Simulation summary

With DFT (r2SCAN), we obtain for stannite Cu₂ZnSiTe₄ a κ_L along the highest-κ direction at 300 K (r2SCAN, BTE) of 9.28 W/m·K and a r2SCAN lattice thermal conductivity for 50 nm grains normalized to the bulk value at 300 K of 35.2 %. With HSE06+D3, we obtain for tungsten nitride trichloride (WNCl₃) (P1̄, No. 2) a volume per atom of 24.1 Å³/atom. With DFT (r2SCAN), we obtain for ilmenite-type magnesium metagermanate a volume per atom of 9.7 Å³/atom. In the lab, it shows a volume of 9.67 Å³/atom (diffraction). Calculations on Cs2NiO2 (I4/mmm) with r²SCAN+U yield a theoretical E_P at the smallest direct gap of 0.00 eV, a theoretical absorption onset offset E_onset − E_g of 0.03 eV, a birefringence value (Δn) at λ = 589 nm of 0.433 and a refractive index at a wavelength of 589 nm of 1.98. Calculations on Sc5SiS4 (I4/m) with DFT (r2SCAN) yield a r2SCAN electron-phonon resistivity at 300 K in the lowest-resistivity direction, including any SOC correction of 19.60 μΩ·cm. With hybrid DFT (HSE06), we obtain for Dy₁₂Ge₅S₂₈ (P1, No. 1) a volume per atom of 21.3 Å³/atom. With r²SCAN, for the best-conducting or the mean polarisation, we obtain for τ-manganese aluminum (remark: above a zero of ε1 at 2.16 eV that is too damped to count) a first plasmon energy E_p (best-conducting or mean polarisation) of 17.48 eV. With phonons at Γ and the response to a field (r²SCAN), we obtain for Zn₂GaO₂N (Cmc2₁, No. 36) a zero-frequency dielectric constant ε(0) given to AMSET of 9.8 and a polar phonon effective energy ħω_eff of 69 meV. Calculations on BaPd₂S₄ (P2₁/m, No. 11) with DFT (r2SCAN) yield a r2SCAN-calculated ε_inf of 9.17. With DFT (r2SCAN), we obtain for CuSc₅Se₄ (I4/m, No. 87) a shear modulus of elasticity of 51 GPa and an elastic modulus of 126 GPa. With r²SCAN+U, we obtain for TiSnO4 (P-421m) a shear modulus of elasticity of 108 GPa and an elastic modulus of 277 GPa. Calculations on Mg₃Ga₂P₄ (C2/c, No. 15) with r²SCAN+rVV10 yield a ρ of 3.11 g cm⁻³, an energy relative to the most stable decomposition products of 130 meV/atom and an E_coh of 3.40 eV per atom. With DFT (r2SCAN), we obtain for the Ru₂GeP(110) surface (P2₁/c, No. 14) a surface formation energy of 1.83 J/m2. With PBEsol with the coupling to phonons, we obtain for rock salt zirconium monoarsenide an electronic specific heat coefficient γ of 4.20 mJ/(mol K²). With TASK, we obtain for BaMg₅As₄ (P3̄m1, No. 164) a theoretical energy band gap of 1.85 eV. With r²SCAN+U, we obtain for CuHgMn2O6 (C2/m) a max. atomic moment of 2.62 μ_B, a saturation magnetisation μ_0M_s of 0.00 T and an E(lowest non-FM order) − E(FM) of -37 meV per magnetic atom.